First-principles data

Calculations on a Sn-for-Al substitution (Sn_Al) in AlIn2Zr3 (P4/mmm) (site fraction 1/4) with N12 yield a density of states within about 0.4 eV of the Fermi level of 0.694 states/eV per atom.
With HISS, we obtain for a 2D form of InScS3 (Cmc21) (1-layer slab) an ionization potential of 7.7 eV.
With HSE12, we obtain for S substituting for Te in SiTe (Cmc21) (4.17% S) (remark: doubtful: the step to a band edge, which was taken from another method's bands, may not hold here) a computed widest gap near the Fermi level of 1.313 eV and a computed gap between filled and empty levels of 1.313 eV. Experimentally, undoped SiTe (amorphous) has an optical gap of 1.24 eV (mobility edge to mobility edge transition, pump-probe reflectivity).
Calculations on the Ga4Au2Sr3 (010) surface (C2/m) (4.5-Å-thick slab) with HSEsol (remark: doubtful: it includes the strain energy of another functional's geometry) yield a surface energy of 0.9 J/m².
With SCAN, we obtain for GaAgTeSe (I212121) (remark: doubtful: it includes the strain energy of another functional's geometry) an energy of formation of -0.3 eV per atom.
With HSE06, we obtain for an Au-for-Pd substitution (Au_Pd) (next to 1 As) in Pd8V2As (P-1) (site fraction 1/24) a substitution energy of 0.7 eV.
Calculations on AgTbTe2 (P-421m) with SCAN+rVV10 (remark: not the ground state) yield a net moment of 1.5 μB per atom.
With SCAN0, we obtain for a neutral Se vacancy (site 2 of 4) in Hg3Zn5S4Se4 (Pm) (32-atom cell) a computed widest gap near the Fermi level of 2.662 eV and a computed gap between filled and empty levels of 2.662 eV.
Calculations on Co2Pd3Ni2 (R3m) with EAM (force field) yield a bulk modulus of 169 GPa.
With optPBE-vdW, we obtain for the Al3Ni2Mn (110) surface (P4/mmm) (5.9-Å-thick slab) a density of states within about 0.2 eV of the Fermi level of 0.633 states/eV per atom, a spin polarisation near the Fermi level of -10.64 % and a largest spin moment on one atom of 2.780 μB.
With optB88-vdW, we obtain for P substituting for N (next to 2 Hf, 3 Sc and 1 Zr) in Sc4Hf3ZrN8 (R-3m) (1 in 16) a density of states within about 0.4 eV of the Fermi level of 0.241 states/eV per atom.
Calculations on a neutral Ba vacancy (next to 3 I, 1 Pd and 2 Se) in Ba4PdSeI2 (P2/m) (32-atom cell, from the pure elements) with PET-OMAD-S (machine-learned potential) yield a defect formation energy of 1.2 eV.
Calculations on Sn substituting for Co in delafossite PdCoO2 (R-3m) (1 in 7) with OFR2 yield a density of states within about 0.4 eV of the Fermi level of 0.341 states/eV per atom.
With r2SCAN-L, we obtain for a Hf-for-vanadium substitution (Hf_V) in TiAl3-type Pt3V (site fraction 1/9) a density of states within about 0.4 eV of the Fermi level of 0.883 states/eV per atom, a spin polarisation near the Fermi level of 31.86 %, a net spin moment of the cell of 7.106 μB and a largest spin moment on one atom of 1.026 μB.
Calculations on a 2D form of Mo2S3Se (Pmc21) (2L) with HSE06+D3 yield a computed band gap of 1.7 eV. When Mo2S3Se (alloy, P63/mmc) is measured, the optical gap is 1.79 eV (1 layer, photoluminescence).
With PBEsol, we obtain for the zinc-blende BePo (110) surface (10.3-Å-thick slab) a surface energy of 0.4 J/m².
Calculations on NiFe3B4 (Imm2) with LDA yield a net moment of 0.4 μB per atom.
Calculations on Bi3TeS3 (Cm) with r2SCAN+D3(BJ) yield a density of states within about 0.4 eV of the Fermi level of 0.301 states/eV per atom.
With PBEsol, we obtain for the InAu5Pd6 (001) surface (Immm) (12.5-Å-thick slab) a surface energy of 1.5 J/m².
Calculations on a Zn-for-Pt substitution (Zn_Pt) in Pd3PtP (C2/m) (site fraction 1/6) with r2SCAN yield a lattice constant a of 7.865 Å, a lattice constant b of 7.797 Å, a lattice constant c of 5.304 Å, a mean distance from the doped site to its 2 nearest neighbours of 2.639 Å and a change in volume per atom of -0.015 %.
Calculations on Ag5CuAs2S8 (C2) with rMS-RPBEl (remark: doubtful: it includes the strain energy of another functional's geometry) yield an energy of mixing from Cu3AsS4 and Ag3AsS4 in the I-42m structure of 3.576 meV/atom.
With PBEsol, we obtain for CaYNi2As2 (P-3m1) a density of states within about 0.4 eV of the Fermi level of 0.590 states/eV per atom, a shear modulus (Hill average) of 50.50 GPa, a Young's modulus (Hill average) of 129.0 GPa, an elastic constant C11 of 207.2 GPa, an elastic constant C12 of 96.69 GPa and an elastic constant C13 of 50.58 GPa.
With HSE06+D3(BJ), we obtain for a neutral O self-interstitial (O_i) in RbO8 (P4/mmm) (36-atom host supercell, O-rich regime) (remark: doubtful: it includes the strain energy of another functional's geometry) a defect formation energy of 2.8 eV.
Calculations on a 2D form of Hf3S2SeTe3 (P31m) (1-layer slab) with optB88-vdW (remark: doubtful: the gap is so narrow that the bands may be crossed or inverted) yield a computed smallest direct gap of 0.710 eV.
With PBEsol, we obtain for the Co2CaSiP (100) surface (I4mm) (7.6-Å-thick slab) a surface energy of 1.9 J/m².
Calculations on W2CaB6 (Immm) with HSE06 yield a density of states within about 0.4 eV of the Fermi level of 0.226 states/eV per atom.
Calculations on In substituting for Sn in Pd5SnP (P4/mmm) (1 in 4) with optB88-vdW yield a density of states within about 0.4 eV of the Fermi level of 0.360 states/eV per atom.
Calculations on a neutral Si vacancy (V_Si) in Ti2SiGe3 (C222) (relative to the pure elements, supercell of 36 atoms) with r2SCAN+rVV10 (remark: doubtful: it includes the strain energy of another functional's geometry) yield a defect formation energy of 2.0 eV.
Calculations on the MoHfGe (001) surface (Pnma) (16.5-Å-thick slab) with BEEF-vdW yield a density of states within about 0.2 eV of the Fermi level of 0.528 states/eV per atom.
With HSE06, we obtain for YMg6Ca2 (P6/mmm) (remark: doubtful: it includes the strain energy of another functional's geometry) an energy of formation of -0.1 eV per atom.
Calculations on a Pt-for-Ni substitution (Pt_Ni) in NiLi2O6I (R3) (site fraction 1/4) with PBEsol yield a density of states within about 0.4 eV of the Fermi level of 0.284 states/eV per atom, a spin polarisation near the Fermi level of 35.15 %, a net spin moment of the cell of 4.016 μB and a largest spin moment on one atom of 0.967 μB.
With BEEF-vdW, we obtain for InCuAgPd2 (R3m) a density of states within about 0.4 eV of the Fermi level of 0.492 states/eV per atom.